Computed values

cubic V3P (Pm-3n, #223) was studied in HSE06, where its G_VRH equals 147.7 GPa, its Hill Young's modulus EH equals 367.1 GPa, its elastic stiffness c11 equals 481.3 GPa, its elastic stiffness c12 equals 115.8 GPa, its elastic stiffness c44 equals 128.0 GPa and its VRH Poisson's ratio equals 0.242. rhombohedral Al4Cu (R-3m, #166) was studied in HSE06, where its formation enthalpy equals -0.05 eV/atom. Within PBEsol, monoclinic Sn4GeSe6 (C2/m, #12) is found to have a polycrystalline P-wave velocity of 3.516 km/s, a transverse elastic wave velocity in the polycrystal of 1.864 km/s and a Debye temperature from elastic constants of 209.7 K. Experiment gives AgAlO2 (R-3m) a = 2.887, c = 18.316 Å (3-layer polytype, powder XRD). Within r2SCAN, delafossite silver aluminate (R-3m, #166) is found to have a cell parameter a of 2.879 angstrom, a cell length c of 18.38 angstrom, a density of 6.298 g/cm³, an avg. NN distance rNN of 1.965 angstrom, a smallest first-neighbour distance of oxygen of 1.917 angstrom and a distance from O to its farthest first-shell neighbor of 2.110 angstrom. CdZn4Te5 (R3m) was studied in HSE06, where its calculated lowest direct band-gap energy E_dir equals 1.894 eV. Within LDA, monoclinic Cd4As3P5 (P2, #3) is found to have a polycrystalline P-wave velocity of 4.209 km/s, a transverse elastic wave velocity in the polycrystal of 2.292 km/s and a Debye temperature from elastic constants of 272.1 K. α-ZrBaP2O8 was studied in rMS-RPBEl, where its cell volume per atom equals 15.8 Å³/atom. GaSb (Cmc21) was studied in LDA, where its cell volume per atom equals 27.8 Å³/atom. In experiments on unstrained GaN (phase not stated), the band gap is 3.4 eV (direct, approximate). Within HSE06, rock-salt gallium nitride (Fm-3m, #225) ((110) biaxial strain, ε∥ = +4.5%, ε⊥ = 0) is found to have a calculated band gap Eg of 1.04 eV. orthorhombic Sn3Fe6Ti2Hf (Immm, #71) was studied in PET-OMat-S (machine-learned potential), where its formation enthalpy equals -0.27 eV/atom. tetragonal ZnAu2TiLa (I-4m2, #119) was studied in r2SCAN, where its DOS within ~0.2 eV of EF equals 0.940 states/eV per atom. Within HSE06, monoclinic calcium metaphosphate (CaP2O6) (C2/m, #12) is found to have a wavenumber of the lowest-lying optical phonon at the Brillouin zone centre (negative if imaginary) of -496.0 cm-1.